Simulation summary

## ZnPd<sub>5</sub>V (space group P4/mmm, no. 123)
TPSS results
volume per atom: 15 A^3/atom

## BaZnAsI (space group R-3m)
r²SCAN+D3(BJ) results
volume per atom: 32 A^3/atom

## tungsten mononitride (WN) (space group P6<sub>3</sub>mc, no. 186)
DFT (PBEsol) results
volume per atom: 10 A^3/atom
experiment: WN (P-6m2): volume 10.23 Å³/atom (diffraction)

## Pt<sub>5</sub>Ta (space group Cmmm, no. 65)
PET-OMat-S (machine-learned potential) results
volume per atom: 16 A^3/atom

## tritin tetroxide (Sn<sub>3</sub>O<sub>4</sub>) (space group P2<sub>1</sub>/c, no. 14)
DFT-LDA results
volume per atom: 16 A^3/atom

## TiScN (space group P3m1, no. 156)
r²SCAN-L results
volume per atom: 14 A^3/atom

## Rh3Ir (space group Pm-3m), -3% uniaxial strain along [001]
PET-OMat-S (machine-learned potential) results
volume per atom: 14 A^3/atom

## ReSeTe (space group Pm, no. 6)
HSE06+D3(BJ) results
volume per atom: 21 A^3/atom

## TiIrGe (space group P-6m2)
optB88-vdW results
volume per atom: 15 A^3/atom

## Pb<sub>2</sub>SeTe (space group R-3m, no. 166)
HSEsol results
volume per atom: 31 A^3/atom

## HfSnO<sub>3</sub> (space group R3m, no. 160), starting from the R3c structure
rSCAN results
volume per atom: 14 A^3/atom

## Al2Sc2Zr (space group I4/mmm)
TM results
volume per atom: 20 A^3/atom

## BiGaTeSe (space group Cm, no. 8)
DFT-LDA results
volume per atom: 27 A^3/atom

## CrB-type YGe (space group Cmcm, no. 63)
DFT (PBEsol) results
volume per atom: 22 A^3/atom

## SnIr<sub>3</sub>V<sub>2</sub> (space group P4/mmm, no. 123)
MACE-MPA-0 (machine-learned potential) results
volume per atom: 15 A^3/atom

## TiTaS3Se (space group P3m1)
r²SCAN+rVV10 results
volume per atom: 20 A^3/atom

## LaC<sub>3</sub>O<sub>6</sub>H<sub>3</sub> (space group R3m, no. 160)
DFT (PBEsol) results
volume per atom: 10 A^3/atom

## SnMg<sub>2</sub>SiN<sub>4</sub> (space group I-42m, no. 121)
DFT (PBEsol) results
volume per atom: 12 A^3/atom

## Ga2Al2N3P (space group P3m1), +2.4% uniaxial strain along [1-100]
DFT (PBEsol) results
volume per atom: 13 A^3/atom

## PbLaKF<sub>6</sub> (space group P3, no. 143)
DFT (PBEsol) results
volume per atom: 15 A^3/atom

## GaSc<sub>3</sub>O<sub>6</sub> (space group P-3m1, no. 164)
DFT (PBEsol) results
volume per atom: 12 A^3/atom

## Pt3Ag2Cu (space group P-3m1), +1% uniaxial strain along [11-20]
PET-MAD-S 1.6 (machine-learned potential) results
volume per atom: 15 A^3/atom

## cadmium gallium telluride (CdGa<sub>2</sub>Te<sub>4</sub>) (space group R-3m, no. 166)
DFT-LDA results
volume per atom: 30 A^3/atom
experiment: CdGa2Te4 (I-4): volume 31.32 Å³/atom (diffraction)

## ZnCsP (space group P-6m2, no. 187)
DFT (PBEsol) results
volume per atom: 27 A^3/atom

## NbV2Zn3 (space group C2/m)
DFT (r2SCAN) results
volume per atom: 14 A^3/atom

## AgCs<sub>2</sub>Cl<sub>7</sub> (space group I4/mmm, no. 139)
DFT (PBEsol) results
volume per atom: 30 A^3/atom

## Al<sub>9</sub>NbTaHf (space group Fmm2, no. 42)
MACE-MPA-0 (machine-learned potential) results
volume per atom: 16 A^3/atom

## InNaCs<sub>2</sub>Br<sub>4</sub> (space group P2/m, no. 10)
SevenNet-l3i5 (machine-learned potential) results
volume per atom: 41 A^3/atom

## Ca<sub>3</sub>MgSr<sub>2</sub>Ba<sub>6</sub> (space group Imm2, no. 44), uniaxial [100] strain of +0.75%
DFT (r2SCAN) results
volume per atom: 53 A^3/atom

## BiLiS<sub>2</sub> (space group R-3m, no. 166), biaxially strained by +0.75% in the (0001) plane
SevenNet-0 (machine-learned potential) results
volume per atom: 22 A^3/atom

## CaAl2Se4 (space group I-42m)
PET-OMAD-S (machine-learned potential) results
volume per atom: 28 A^3/atom

## HfTeH<sub>2</sub> (space group R3m, no. 160)
DFT (r2SCAN) results
volume per atom: 14 A^3/atom